DFT results

formula & space group & case & theory & remark & volume [Å³ per atom] & lab value \\
\hline
orthorhombic HgGa2S4 & Ama2 & under biaxial strain of -1.2% in the (001) plane & PET-OMAD-S (machine-learned potential) & - & 22.1 & unstrained HgGa2S4 (I-4): volume 22.21 Å³/atom (diffraction) \\
orthorhombic ordered Cd0.375Hg0.375Zn0.25Se & Cmm2 & - & PBE & - & 28.5 & - \\
rhombohedral Li8WO6 & R-3 & - & PBEsol & - & 8.5 & - \\
cubic TiSi2 & Fm-3m & - & LDA & - & 16.6 & TiSi2 (Fddd): volume 14.14 Å³/atom (diffraction) \\
Ni & Fm-3m & - & PBEsol & - & 10.4 & volume 10.94 Å³/atom (diffraction) \\
rhombohedral GaAlO3 & R3c & - & PBE & - & 9.4 & - \\
MgZrTiO5 & Amm2 & - & r2SCAN & - & 12.4 & - \\
rhombohedral ZnWO3 & R-3c & - & MACE-MPA-0 (machine-learned potential) & doubtful: it relaxed to a cell whose proportions differ from the given one's by over 8% & 11.9 & - \\